First-principles data

crystal  symmetry  case  functional  remark  result  measured
LaBiGa2O6  P4/mmm  -  SevenNet-l3i5 (machine-learned potential)  -  mean atomic volume 11.9 Å³/atom  -
cesium thallium bismuth bromide (Cs2TlBiBr6)  Fm-3m  (001) in-plane biaxial strain of -1.5%  SevenNet-l3i5+D3(BJ) (machine-learned potential)  -  E_strained − E_unstrained 2.713 meV/atom; avg. in-plane stress (+ = tension) -0.729 GPa  -
CuPt-ordered Ga2PAs  R3m  -1.5% uniaxial strain along [0001]  DFT (PBE)  -  calculated minimum vertical band gap 0.792 eV  GaP0.5As0.5 (alloy, F-43m): smallest direct gap 2.04 eV (polycrystal, 1e+17 carriers per cm³, 300 K, electroreflectance)
L10 PdZn  P4/mmm  -1.6% uniaxial strain along [001]  rVV10  without LO-TO splitting  highest Γ-point phonon frequency 194 cm⁻¹  -
Na2H4NiSe2O10  P-1  (100) in-plane biaxial strain of +2%  DFT (PBE)  -  largest local magnetic moment (spin contribution) 1.609 μ_B; E_strained − E_unstrained 1.523 meV/atom; avg. in-plane stress (+ = tension) 1.368 GPa  -
indium gallium antimonide (InGa3Sb4)  R3m  at the lattice parameters of InAl3Sb4  HSE03  -  calculated band-gap energy 0.00 eV  unstrained Ga0.75In0.25Sb (alloy, F-43m): band gap 0.5 eV (polycrystal, 300 K, electrical and optical)
NiIrGeSi  Pm  -  SevenNet-0 (machine-learned potential)  doubtful: it relaxed to a cell whose proportions differ from the given one's by over 8%  E_f -0.49 eV/atom  -
gallium aluminum phosphide (GaAlP2)  P3m1  -  PET-OMAD-S (machine-learned potential)  -  mean atomic volume 20.3 Å³/atom  -
Ga3As2Sb  I-4m2  -  PET-OMAD-S (machine-learned potential)  -  mean atomic volume 24.6 Å³/atom  -
erbium niobate  I-4m2  -  DFT (PBEsol)  -  average DOS within approximately ±0.2 eV of the Fermi level 1.067 states/eV per atom; spin polarisation of the electronic states near the Fermi level -100 %; largest local magnetic moment (spin contribution) 2.854 μ_B  -
Sn3SiC4  P-43m  -  DFT (r2SCAN)  -  calculated band-gap energy 1.94 eV  -
Y-Au compound YAu2  P6/mmm  under 3 GPa  rSCAN  -  mean atomic volume 21.0 Å³/atom  -
Nb3FeCo8  P63mc  -  DFT (PBE)  -  E_f -0.10 eV/atom  -
W2SeTe3  P3m1  under 3 GPa  PBE+D3(BJ)  -  unit cell dimension a 3.401 Å; c-axis lattice parameter 13.15 Å; calculated density 10.45 g/cm³; average nearest-neighbor distance 2.650 Å; shortest center-to-vertex distance in the W coordination polyhedron 2.544 Å; first-shell W bond distance (max.) 2.710 Å  -
Si4C3Ge  Cm  +2% axial strain along [001] at fixed cross-section  DFT (PBEsol)  -  average nearest-neighbor distance 1.958 Å; shortest center-to-vertex distance in the Si coordination polyhedron 1.877 Å; first-shell Si bond distance (max.) 2.053 Å  -
indium scandium nitride (In3ScN4)  P3m1  -  DFT (PBEsol)  -  mean atomic volume 15.1 Å³/atom  -
BaTeF6  Fdd2  uniaxially strained by +1% along [010]  DFT (r2SCAN)  -  E_strained − E_unstrained 0.139 meV/atom; uniaxial stress (tension positive) 0.678 GPa  -
tantalum pentoxide  Cmmm  (001) in-plane biaxial strain of +1.6%  DFT (PBEsol)  doubtful  electron effective mass m* 0.38 mₑ  -
MnBiO2S  P4mm  -  MACE-MPA-0 (machine-learned potential)  doubtful: it relaxed to a cell whose proportions differ from the given one's by over 8%  G_H 40.44 GPa; Young's modulus E in the Hill approximation 107.3 GPa; C11 191.4 GPa; C12 81.59 GPa; C13 71.06 GPa; C33 123.0 GPa  -
δ-gallium selenide  -  -  DFT-LDA  -  mean atomic volume 23.7 Å³/atom  volume 24.41 Å³/atom (diffraction)
sodium lithium aluminum hydride (Na2LiAlH6)  Fm-3m  uniaxially strained by +1% along [110]  DFT (PBEsol)  -  calculated density 1.470 g/cm³; average nearest-neighbor distance 1.928 Å; shortest center-to-vertex distance in the Al coordination polyhedron 1.746 Å; first-shell Al bond distance (max.) 1.754 Å; avg. transverse strain ε_T -0.172 %  unstrained Na2LiAlH6 (Fm-3m): density 1.405 g/cm³
barium nitride (Ba3N)  P6_3/mcm  -  AM05  -  E_f -0.46 eV/atom  -
cubic Laves phase Cu2Mg  -  -  RPBE  -  lowest optical phonon frequency at Γ (imaginary shown as negative) 96.56 cm⁻¹  -
B2 MnHg  -  uniaxially strained by -1% along [001]  PET-OMat-S (machine-learned potential)  -  mean atomic volume 18.5 Å³/atom  unstrained MnHg (Pm-3m): volume 18.21 Å³/atom (diffraction)